Calculated properties

SrSc$_2$NiO$_5$ (space group I4/mcm) by PBE+U => a-axis lattice constant 6.140 Å, lattice parameter c 11.21 Å
Al2PBr (space group P-6m2), at 2 GPa by rev-vdW-DF2 => a-axis lattice constant 3.744 Å, lattice parameter c 16.11 Å, crystallographic density D$_x$ 2.800 g/cm3, mean nearest-neighbour distance 2.409 Å, shortest Br nearest-neighbour distance 2.372 Å, longest Br bond length in the first coordination shell 2.372 Å
WMoS4, sheet, +2% uniaxial strain along a shortest lattice vector by DFT (PBEsol) => a-axis lattice constant 3.207 Å, b 5.421 Å, mean nearest-neighbour distance 2.389 Å, thickness t measured between outermost atomic centres 3.109 Å, shortest Mo nearest-neighbour distance 2.392 Å, longest Mo bond length in the first coordination shell 2.404 Å
Ge$_2$Si$_3$ (space group Cm) by DFT (PBE) => a-axis lattice constant 13.09 Å, b 3.952 Å, lattice parameter c 9.670 Å, crystallographic density D$_x$ 3.503 g/cm3, mean nearest-neighbour distance 2.393 Å, conventional unit cell angle β 119.5 degrees
CuSbBr4 (space group P2/m), at 4 GPa by DFT-LDA => a-axis lattice constant 5.936 Å, b 3.743 Å, lattice parameter c 6.504 Å, crystallographic density D$_x$ 5.807 g/cm3, mean nearest-neighbour distance 2.548 Å, shortest Cu nearest-neighbour distance 2.498 Å
TaMoN$_2$ (space group P$\bar{6}$m2), at p = 2 GPa by DFT (PBE) => a-axis lattice constant 2.908 Å, lattice parameter c 11.37 Å, crystallographic density D$_x$ 12.16 g/cm3, mean nearest-neighbour distance 2.193 Å, shortest Ta nearest-neighbour distance 2.205 Å, longest Ta bond length in the first coordination shell 2.230 Å
Nd$_2$NiGa$_{12}$ (space group P4/nbm) by DFT (PBE) => a-axis lattice constant 6.071 Å, lattice parameter c 15.53 Å
Al$_2$PSb (space group R3m), uniaxial [0001] strain of -3% by DFT (PBE) => a-axis lattice constant 4.168 Å, lattice parameter c 19.79 Å, crystallographic density D$_x$ 3.458 g/cm3, mean nearest-neighbour distance 2.450 Å, shortest Sb nearest-neighbour distance 2.598 Å, longest Sb bond length in the first coordination shell 2.636 Å
Al$_4$Sb$_3$P (space group P$\bar{4}$3m), uniaxial [111] strain of +3% by DFT (PBEsol) => a-axis lattice constant 6.024 Å, crystallographic density D$_x$ 3.833 g/cm3, mean nearest-neighbour distance 2.528 Å, shortest Al nearest-neighbour distance 2.446 Å, longest Al bond length in the first coordination shell 2.691 Å, average transverse strain -0.630 %
tetragonal SrHfO$_3$ (space group I4/mcm), biaxial ε$_∥$ = +3%, (001) plane by DFT (PBE) => a-axis lattice constant 5.952 Å, lattice parameter c 8.213 Å, crystallographic density D$_x$ 7.170 g/cm3, mean nearest-neighbour distance 2.214 Å, shortest O nearest-neighbour distance 2.053 Å, longest O bond length in the first coordination shell 2.135 Å; vs experimental value: unstrained SrHfO3 (orthorhombic perovskite, Pnma): density 7.6 g/cm³
Ta2Si (space group I4/mcm) by DFT (PBEsol) => a-axis lattice constant 6.141 Å, lattice parameter c 5.038 Å, crystallographic density D$_x$ 13.63 g/cm3, mean nearest-neighbour distance 2.587 Å, shortest Si nearest-neighbour distance 2.519 Å, longest Si bond length in the first coordination shell 2.621 Å; vs experimental value: a = 6.157 Å (tetragonal), density 13.5 g/cm³ (C16)
YSc$_2$Ga$_3$N$_6$ (space group P3m1), at p = 9 GPa by DFT (PBEsol) => a-axis lattice constant 3.110 Å, lattice parameter c 14.88 Å, crystallographic density D$_x$ 6.289 g/cm3, mean nearest-neighbour distance 2.161 Å, shortest Sc nearest-neighbour distance 2.182 Å, longest Sc bond length in the first coordination shell 2.210 Å
HfTiO$_4$ (space group P2$_1$) by DFT (PBEsol) => a-axis lattice constant 4.935 Å, b 5.026 Å, lattice parameter c 5.106 Å, crystallographic density D$_x$ 7.721 g/cm3, mean nearest-neighbour distance 1.985 Å, conventional unit cell angle β 99.58 degrees; vs experimental value: HfTiO4 (Pbcn): density 7.21 g/cm³
Nb$_2$CuCo (space group P4/mmm) by DFT (PBE) => a-axis lattice constant 2.766 Å, lattice parameter c 7.664 Å, crystallographic density D$_x$ 8.733 g/cm3, mean nearest-neighbour distance 2.688 Å, shortest Co nearest-neighbour distance 2.663 Å, longest Co bond length in the first coordination shell 2.766 Å
HfSnO2Te2 (space group Cmmm), at 16 GPa by DFT (PBEsol) => a-axis lattice constant 6.637 Å, b 9.787 Å, lattice parameter c 3.280 Å, crystallographic density D$_x$ 9.109 g/cm3, mean nearest-neighbour distance 2.264 Å, average nearest-neighbor distance at the 3-coordinate Te site 2.720 Å
La$_2$NiVO$_6$ (space group P2$_1$/c) by PBE+U => a-axis lattice constant 5.585 Å, b 5.687 Å, lattice parameter c 9.544 Å, conventional unit cell angle β 125.6 degrees
MgCdAl$_4$O$_8$ (space group F$\bar{4}$3m) by DFT (PBEsol) => a-axis lattice constant 8.261 Å, crystallographic density D$_x$ 4.390 g/cm3, mean nearest-neighbour distance 1.944 Å
Eu$_3$Tl$_4$Si$_6$ (space group P$\bar{3}$m1) by PBE+U => a-axis lattice constant 4.456 Å, lattice parameter c 19.66 Å
Sc$_2$TaBiN$_4$ (space group P$\bar{6}$m2), uniaxial [1$\bar{1}$00] strain of +1.5% by DFT (PBE) => a-axis lattice constant 3.221 Å, lattice parameter c 11.20 Å, crystallographic density D$_x$ 8.929 g/cm3, mean nearest-neighbour distance 2.262 Å, shortest Ta nearest-neighbour distance 2.246 Å, longest Ta bond length in the first coordination shell 2.280 Å
Cd$_2$ZnS$_3$ (space group C2), biaxial ε$_∥$ = -1%, (001) plane by DFT (PBEsol) => a-axis lattice constant 12.56 Å, b 5.593 Å, lattice parameter c 8.067 Å, crystallographic density D$_x$ 4.758 g/cm3, mean nearest-neighbour distance 2.384 Å, shortest S nearest-neighbour distance 2.322 Å
HfZr$_2$GeO$_8$ (space group I$\bar{4}$) by DFT (PBEsol) => a-axis lattice constant 4.992 Å, lattice parameter c 10.41 Å, crystallographic density D$_x$ 7.188 g/cm3, mean nearest-neighbour distance 1.943 Å, shortest Zr nearest-neighbour distance 2.039 Å, longest Zr bond length in the first coordination shell 2.225 Å
Ca$_2$Ni$_6$P$_5$ (space group I4/mmm) by DFT (PBEsol) => a-axis lattice constant 3.825 Å, lattice parameter c 23.59 Å, crystallographic density D$_x$ 5.649 g/cm3, mean nearest-neighbour distance 2.352 Å, shortest Ca nearest-neighbour distance 2.929 Å, longest Ca bond length in the first coordination shell 3.012 Å
lautite (CuAsS) (space group Pnma) by DFT (PBEsol) => a-axis lattice constant 11.26 Å, b 3.758 Å, lattice parameter c 5.367 Å, crystallographic density D$_x$ 4.986 g/cm3, mean nearest-neighbour distance 2.264 Å, shortest S nearest-neighbour distance 2.255 Å; vs experimental value: a = 11.347, b = 3.753, c = 5.453 Å (298 K, diffraction, on the paper's own axes); CuAsS (lautite, Pna21): density 4.9 g/cm³ (measured)
SbVTe$_4$, two-dimensional crystal, uniaxial strain of +1.5% in the sheet plane, transverse to the shortest primitive vector by DFT (PBE) => a-axis lattice constant 3.742 Å, b 7.436 Å, mean nearest-neighbour distance 2.772 Å, thickness t measured between outermost atomic centres 3.416 Å, shortest Te nearest-neighbour distance 2.713 Å, longest Te bond length in the first coordination shell 3.014 Å